Calculated properties

According to GGA-PBEsol, Ti2CoCu (P4/mmm) (ε_[100] = -1%, uniaxial) has an average volume per atom of 13.2 A^3/atom. At the r²SCAN level, Sn5Ge7 (C2) shows an average volume per atom of 25.1 A^3/atom. According to GGA-PBE, Al7PAs6 (Imm2) ((001) biaxial strain, ε = +0.5%) has an average volume per atom of 23.3 A^3/atom. According to r²SCAN, YLuSi2O7 (C2/m) ((100) biaxial strain, ε = -1.5%) has an average volume per atom of 12.6 A^3/atom. At the rigid-ion Morse (force field) level, ordered Mg0.25Zn0.75O (R3m) (ε_[1-100] = -3%, uniaxial) shows an average volume per atom of 11.7 A^3/atom. According to DFT-LDA, ordered InAs0.4Sb0.6 (I-4m2) has an average volume per atom of 31.5 A^3/atom. According to PBE+D3(BJ), ordered GaTe0.5Se0.5 (P3m1) (under 2 GPa) has an average volume per atom of 25.6 A^3/atom. At the DFT-LDA level, simple cubic As shows an average volume per atom of 19.1 A^3/atom. As measured, As (R-3m) has a volume of 21.53 Å³/atom (diffraction).